DFT results

With PBE+D3(BJ), we obtain for NaH (sodium hydride) in Fm-3m (-1% biaxial strain in the (001) plane) an average volume per atom of 13 A^3/atom. When unstrained NaH (Fm-3m) is measured, the volume is 14.53 Å³/atom (diffraction).
With PET-OMat-S (machine-learned potential), we obtain for Mo4GaTe8 in F-43m (+2% biaxial strain in the (001) plane) an average volume per atom of 26 A^3/atom.
With DFT-LDA, we obtain for ordered PbSe0.25Te0.75 in R-3m an average volume per atom of 31 A^3/atom.
With DFT (PBEsol), we obtain for Zr3Ag3Hg2 in Pmm2 (at 4 GPa) an average volume per atom of 19 A^3/atom.
Calculations on Mo5B2Si (T2) (at 7.5 GPa) with r2SCAN meta-GGA yield an average volume per atom of 12 A^3/atom. When Mo5B2Si (I4/mcm) at ambient pressure is measured, the volume is 12.46 Å³/atom (diffraction).
With DFT (PBEsol), we obtain for D022-TiGa3 in I4/mmm (-0.8% biaxial strain in the (100) plane) an average volume per atom of 15 A^3/atom. In the lab, unstrained TiGa3 (I4/mmm) shows a volume of 15.75 Å³/atom (diffraction).
With SevenNet-l3i5 (machine-learned potential), we obtain for NaCuO in I4/mmm an average volume per atom of 15 A^3/atom. When NaCuO (I4/mmm) is measured, the volume is 15.27 Å³/atom (diffraction).
With PET-OMAD-S+D3(BJ) (machine-learned potential), we obtain for SrLaGaO4 (strontium lanthanum gallate) in I4mm (-1% uniaxial strain along [110]) an average volume per atom of 13 A^3/atom.